Crystal; Space group; System; Functional; Remark; Result; lab value
ScNa3F2Br4; I4/mmm; -; DFT (r2SCAN); -; hole mass (harmonic mean over directions) 2.649 m_e; -
cubic perovskite PbRbCl3; -; at 0.5 GPa; PET-OMat-S (machine-learned potential); -; volume 36.4 Å³/atom; -
W2TeO9; Cmmm; -; MACE-MPA-0 (machine-learned potential); -; "shear modulus (Hill average) 98.23 GPa; Young's modulus (Hill average) 241.5 GPa"; -
trigonal GeSb4Te7; -; -1.2% biaxial strain in the (0001) plane; rev-vdW-DF2; -; volume 31.3 Å³/atom; -
niobium tungsten sulfide NbWS4; P-6m2; -1% uniaxial strain along [11-20]; GFN1-xTB (tight binding); -; volume 16.7 Å³/atom; -
ZrPb2GeN4; Cm; -; DFT (PBE); doubtful: it includes the strain energy of another functional's geometry; energy of formation -0.20 eV/atom; -
Cd3ZnS4; P3m1; on the lattice of Cd3ZnSe4; rev-vdW-DF2; -; calculated smallest direct gap 0.683 eV; -
InAl5Sb6; Cm; -; HSE06@PBE; -; calculated smallest direct gap 1.298 eV; -
ZnO; F-43m; -; PBE+D3; without LO-TO splitting; top optical phonon 368 cm-1; ZnO (P63mc): highest zone-centre phonon 552 cm⁻¹ (the silent B1 mode, at 10 K, by inelastic neutron scattering, on a single crystal)
bcc Co; -; -; DFT (PBE); -; volume 11.1 Å³/atom; Co (Fm-3m): volume 11.17 Å³/atom (diffraction)
SbAs; R3m; +4.5% shear strain between [11-20] and [0001]; SevenNet-l3i5 (machine-learned potential); without LO-TO splitting; top optical phonon 190 cm-1; -
yttrium indium nitride Y3InN4; R-3m; -1.6% uniaxial strain along [0001]; DFT-LDA; -; volume 13.5 Å³/atom; -
HfV2TiO8; Pm; at 8 GPa; hybrid DFT (HSE06); -; calculated band gap 2.52 eV; -
NbMoPt6 intermetallic; P-6m2; +2% uniaxial strain along [0001], other dimensions held; DFT (r2SCAN); -; "mean distance to the nearest neighbour 2.733 Å; shortest distance from Pt to its first shell of neighbours 2.701 Å; longest distance from Pt to its first shell of neighbours 2.878 Å"; -
yttrium scandium indium nitride YSc2InN4; R3m; +0.75% biaxial strain in the (0001) plane; DFT (PBE); -; volume 12.8 Å³/atom; -
Sc4Ir2InAl intermetallic; Pmmm; -; DFT (PBE); -; density of states within about 0.2 eV of the Fermi level 0.556 states/eV per atom; -